Simulation summary

rVV10 gives Pb incorporated on the Sb sublattice (site 1 of 2) in ordered Sb2Se1.5Te1.5 (space group P-1) (1 in 12) a ΔE_sub of -0.33 eV.

PBEsol predicts that a (100) slab of CoCuSi2 (space group Pmn2_1) (6.8 Å film) has a N(E) within ~0.2 eV of E_F of 0.467 states/eV per atom.

PBEsol gives NiCrO4 (space group Cmcm) a volume per atom of 11.1 Å3/atom. Experiment gives it a volume of 11.51 Å³/atom (diffraction).

r2SCAN gives Ta2NbAlCN3 (space group Pmm2) a mass per unit volume of 10.74 g/cc, an average nearest-neighbor distance of 2.116 Å, a unit-cell edge length a of 3.036 Å, a b-axis lattice constant of 4.347 Å, a unit cell dimension c of 6.278 Å and an average nearest-neighbor distance around Nb (CN = 6) of 2.274 Å.

optB86b-vdW predicts that PbSiGe2 (space group Pmm2) has a N(E) within ~0.4 eV of E_F of 0.112 states/eV per atom.

r2SCAN predicts that a (001) slab of PtCu4 (space group Immm) (13.0 Å film) has a N(E) within ~0.2 eV of E_F of 0.380 states/eV per atom.

rev-vdW-DF2 gives a (110) film of Rh (about 8 Å thick) a N(E) within ~0.2 eV of E_F of 1.648 states/eV per atom.

GFN1-xTB (tight binding) predicts that ordered Si0.5Ge0.5C (space group P-4m2) has a bulk modulus K of 184 GPa.